DFT results

According to PBE+D3(BJ), ordered AlSe0.75S0.25 in #156 has an electron band mass of 0.76 m_e.
At the PET-OMat-S (machine-learned potential) level, rhombohedral BiFeO3 in R3c (at 5 GPa) shows a volume of 12.4 A^3/atom. Experimentally, BiFeO3 (R3c) at ambient pressure has a volume of 12.48 Å³/atom (diffraction).
At the PET-MAD-S 1.6 (machine-learned potential) level, NaGaSiO4 in I212121 (at 3 GPa) shows a volume of 11.1 A^3/atom.
At the PET-OMat-S (machine-learned potential) level, ordered In0.4Ga0.6N in #160 shows a bulk modulus of 140 GPa.
At the PBE level, CuSn8Sb in C222 shows a volume of 28.0 A^3/atom.
At the PET-MAD-S 1.6 (machine-learned potential) level, Ag3Zn3Sn2 in #25 (remark: doubtful: it relaxed to a cell whose proportions differ from the given one's by over 8%; without LO-TO splitting) shows a highest optical phonon frequency at Γ of 169 cm⁻¹.
According to r²SCAN, defect chalcopyrite HgGa2Se4 in #82 (biaxial ε_∥ = +2%, (001) plane) has a calculated band gap of 1.32 eV. As measured, unstrained HgGa2Se4 (I-4) has a band gap of 1.95 eV.
According to PBEsol, CuAl in #166 has an elastic stiffness constant C13 of 71.87 GPa, an elastic stiffness constant C33 of 276.7 GPa, an elastic stiffness constant C44 of 52.95 GPa, a ν_H of 0.333, a longitudinal sound velocity v_l (polycrystalline) of 5.667 km/s and a transverse sound velocity v_t of the polycrystalline aggregate of 2.838 km/s.
At the SCAN level, Ni3B in #62 (under uniaxial strain of -1.2% in the [010] direction) shows a D(E) averaged from about 0.4 eV below to about 0.4 eV above E_F of 0.848 states/eV per atom.
At the PET-OMat-S (machine-learned potential) level, La2Co2I in #187 shows a volume of 25.7 A^3/atom.
At the PBE level, rock-salt InN shows a volume of 13.3 A^3/atom. In experiments on InN (P63mc), the volume is 15.39 Å³/atom (diffraction).
At the r²SCAN level, La2Lu2N3F3 in #6 (biaxial ε_∥ = -2%, (001) plane) shows a calculated band gap of 1.59 eV.
At the rVV10 level, ZrS3 in #11 shows a min. optical phonon freq. at Γ (imag. as negative) of 76.23 cm⁻¹.
According to PBEsol, Rb4CuPBr3 in #187 (at 2 GPa) has a D(E) averaged from about 0.2 eV below to about 0.2 eV above E_F of 0.224 states/eV per atom, a DOS spin polarization near E_F of 8.37 % and a largest single-site spin moment (m_max) of 0.049 μ_B.
According to PBEsol, ordered Zr0.8Ti0.2N in #166 has a volume of 11.3 A^3/atom.
At the PBE level, Ba3Ti2SnO9 in Cmmm (at 10 GPa) (remark: doubtful) shows a m_h* (harmonic average over directions) of 1.192 m_e.